When the (110) surface of Zr5Ru [P4/mmm] (9.2 Å thick film) is calculated with EV93, the electron work function is 3.41 eV.
We ran DFT-r2SCAN on selenium at the tellurium position (Se_Te) in LuAgTe2 [P-3m1] (1/18 substitution) and found that its substitution energy E_sub is -0.64 eV.
When the (100) surface of B5P2AsSb2 [C2] (7.7 Å thick film) is calculated with HISS, the VBM depth below vacuum is 5.34 eV.
We ran DFT-r2SCAN on Ta substituting for Sn in IrSn [P-3m1] (1 in 18) and found that its lattice constant a is 3.990 Å, its lattice parameter c is 5.627 Å, its average of the 6 shortest interatomic distances from the doping site is 2.627 Å and its relative change in volume per atom is -0.077 %.
When the (11-20) surface of Ag5Al3 [R3m] (7.3 Å film) is calculated with DFT-r2SCAN, the N(E) within ~0.2 eV of EF is 0.296 states/eV per atom.
When a (110) film of Ru2Co2NiSi10 (about 9 Å thick (on the ordered crystal's own axes), with V for the outermost Co) is calculated with DFT-PBEsol, the nearest-neighbor distance averaged over all atoms is 2.329 Å, the thickness d from the bottommost to the topmost atom is 8.940 Å and the distance from a substituent to the closest unsubstituted atom of the slab is 2.393 Å.
When Sr3Al2As4 [C2/c] is calculated with PET-OMAD-S+D3(BJ) (machine-learned potential), the formation energy from the elements is -0.97 eV atom⁻¹.
When PoSbI [C2/m] is calculated with HSE06+D3(BJ), the calculated largest spacing between adjacent energy levels near the Fermi level is 0.884 eV and the calculated HOMO-LUMO energy gap ΔEHL is 0.884 eV.
When AuHf [P4/nmm] is calculated with DFT (LDA) (remark: doubtful: it includes the strain energy of another functional's geometry), the formation energy from the elements is -0.59 eV atom⁻¹.
We ran HISS on the (010) surface of SrCaO4 [C2/m] (9.5 Å film) and found that its VBM depth below vacuum is 5.25 eV.
When the (110) surface of NaBa2O6I [Fm-3m] (5.9 Å thick film) is calculated with DFT-HSE06, the VBM depth below vacuum is 6.39 eV.
When Cs2PdSe2 [Pbam] is calculated with DFT-HSE06, the calculated Eg is 1.96 eV.
We ran DFT-r2SCAN on a neutral Li interstitial in Ga5Al3As8 [P1] (32-atom cell) and found that its maximum host-atom displacement is 0.092 Å.
We ran DFT-PBEsol on FePdAl2 [P4/mmm] and found that its calculated Eg is 0.00 eV.
We ran DFT-HSE06 on stannite-type Cu2HgSnS4 and found that its calculated largest spacing between adjacent energy levels near the Fermi level is 0.693 eV and its calculated HOMO-LUMO energy gap ΔEHL is 0.693 eV. When it is measured, the band gap is 0.83 eV (powder, UV/Vis/NIR diffuse reflectance).
When the neutral copper vacancy (V_Cu) in Zr3PtCu2Al3 [P31m] (supercell size: 27 atoms) is calculated with DFT-PBEsol, the N(E) within ~0.4 eV of EF is 0.629 states/eV per atom.
We ran r2SCAN+D3(BJ) on TiF (titanium monofluoride) [R-3m] and found that its V/N is 12.9 Å3/atom.
We ran DFT-PBEsol on the (100) surface of TaVSi [P4/nmm] (5.3 Å thick film) and found that its electron work function is 4.52 eV.
We ran vdW-DF2 on S substituting for As (next to 2 B) in In2GaBAs4 [Pmm2] (1 in 16) (remark: doubtful: it includes the strain energy of another functional's geometry) and found that its substitution energy E_sub is -1.18 eV.
When Mg5Y6Bi [Immm] is calculated with r2SCAN+SOC, the N(E) within ~0.4 eV of EF is 0.753 states/eV per atom.
When the neutral aluminum vacancy (V_Al) (site 3 of 3) in GaAl4B3P8 [Cm] (supercell size: 32 atoms) is calculated with DFT (LDA) (remark: doubtful: the cell, or its vacuum, may be too small for this result), the total magnetic moment per cell is 0.324 μB and the largest atomic spin magnetic moment is 0.069 μB.
We ran DFT-r2SCAN on the (10-10) surface of MgAu2AgAl2 [P-3m1] (3.9 Å thick film) and found that its nearest-neighbor distance averaged over all atoms is 2.592 Å, its geometric slab thickness excluding atomic radii is 2.730 Å and its shortest interatomic contact is 2.524 Å.
When RuCu2Al3 [P4/mmm] is calculated with DFT-r2SCAN, the formation energy from the elements is -0.47 eV atom⁻¹.
When HfIr8 [I4/mmm] is calculated with SevenNet-l3i5 (machine-learned potential), the V/N is 15.0 Å3/atom.
When As substituting for S in KMgCuS2 [P-1] (1 in 12) is calculated with DFT-r2SCAN, the calculated largest spacing between adjacent energy levels near the Fermi level is 1.920 eV and the calculated HOMO-LUMO energy gap ΔEHL is 0.470 eV.
We ran DFT-HSE06 on Si substituting for Al in Co2FeAl [Fm-3m] (1 in 8) (remark: doubtful: it includes the strain energy of another functional's geometry) and found that its substitution energy E_sub is -0.65 eV.
We ran DFT-r2SCAN on a neutral barium-on-calcium antisite (Ba_Ca) in Ba9SrCa2 [P4/mmm] (supercell size: 24 atoms, reference: pure elements) and found that its defect formation energy is -0.03 eV.
We ran DFT-r2SCAN on PtNi3Ge4 [Pm] and found that its calculated Eg is 0.00 eV.
We ran DFT-r2SCAN on the (11-20) surface of FeCo3 [R-3m] (6.2 Å thick film) and found that its electron work function is 4.26 eV.
When Ni6Co2Cu3Al [Immm] is calculated with DFT-PBEsol, the crystal density is 8.815 g/cc, the nearest-neighbor distance averaged over all atoms is 2.446 Å, the lattice constant a is 3.523 Å, the lattice parameter b is 6.931 Å, the lattice parameter c is 10.61 Å and the mean bond length at the Cu site for 12-fold coordination is 2.486 Å.
We ran GAM on magnesium at the calcium position (Mg_Ca) in CaNiCu4 [P-6m2] (with 25% magnesium) and found that its N(E) within ~0.4 eV of EF is 0.428 states/eV per atom.
When bismuth at the titanium position (Bi_Ti) in Ti3Ni4 [R-3] (1/12 substitution) is calculated with HSEsol (remark: doubtful: the cells may differ in a second way, such as a distortion that only some of them made, so their differences needn't come from the stated change), the N(E) within ~0.4 eV of EF is 0.406 states/eV per atom.